Computed values

Calculations on a neutral S interstitial in Nb2CuCS2 in P3m1 (24-atom cell) with TM yield a density of states within about 0.4 eV of the Fermi level of 0.268 states/eV per atom.
Calculations on Co6NbW in No. 187 with HSE yield a density of states within about 0.4 eV of the Fermi level of 0.521 states/eV per atom.
Calculations on Al3CuNd in No. 107 with GGA-PBEsol yield a density of states within about 0.2 eV of the Fermi level of 1.257 states/eV per atom, a spin polarisation near the Fermi level of 71.84 % and a largest spin moment on one atom of 3.209 μB.
With SG4, we obtain for a bismuth atom occupying a germanium lattice site (Bi_Ge) (site 1 of 3) in Ca2GaGe4Zn3 in No. 21 (sublattice concentration 1/12) a density of states within about 0.4 eV of the Fermi level of 0.238 states/eV per atom.
Calculations on neutral interstitial copper (Cu_i) in Ge11Si in No. 115 (cell size N_atoms = 24) with r²SCAN yield a computed gap between filled and empty levels of 0.000 eV.
Calculations on Li2O in Fm-3m with r2SCAN+D4 yield a computed widest gap near the Fermi level of 5.785 eV and a computed gap between filled and empty levels of 5.785 eV. When it is measured, the band gap is 8.0 eV.
Calculations on the (10-10) surface of TiNb2C in P63/mmc (8.0 Å film) with HSE yield a work function of 3.23 eV.
With r²SCAN, we obtain for Cs2H6MnNa in No. 164 an energy of formation of -0.23 eV/atom.
Calculations on the (110) facet of monoclinic Pt3Si (13.6 Å thick film) with GGA-PBEsol yield a work function of 5.51 eV.
Calculations on Co2SiGe in Cm with PET-OMat-S (machine-learned potential) yield a volume of 12.6 Å³/atom.
Calculations on MgPt2Ti2 in No. 127 with HSE12s yield a density of states within about 0.2 eV of the Fermi level of 0.407 states/eV per atom.
With r²SCAN, we obtain for Ba2MnOS5U in No. 107 (remark: doubtful: the cell and its end members may not have kept one structure) an energy of mixing from Ba2UMnO6 and Ba2UMnS6 in the Fm-3m structure of -8.334 meV/atom.
Calculations on a scandium atom occupying an yttrium lattice site (Sc_Y) in M'-type O4TaY (sublattice concentration 1/4) with r²SCAN yield a lattice constant a of 5.057 Å, a lattice constant b of 5.533 Å, a lattice constant c of 5.241 Å, a mean distance from the doped site to its 8 nearest neighbours of 2.343 Å and a change in volume per atom of -0.859 %.
With r²SCAN, we obtain for GeHfPt in No. 189 a lattice constant a of 6.722 Å, a lattice constant c of 3.890 Å, a density of 14.60 g/cm³, a mean distance to the nearest neighbour of 2.610 Å and a shortest distance between two atoms of 2.506 Å.
With r2SCAN+D3(BJ)-ATM, we obtain for the (11-20) surface of ScSH in P-6m2 (5.2 Å film) a surface energy of 1.56 J/m2.
With HSE, we obtain for a germanium atom occupying a carbon lattice site (Ge_C) in Al2CTa3 in No. 213 (sublattice concentration 1/4) (remark: doubtful: it includes the strain energy of another functional's geometry) a substitution energy of 3.37 eV.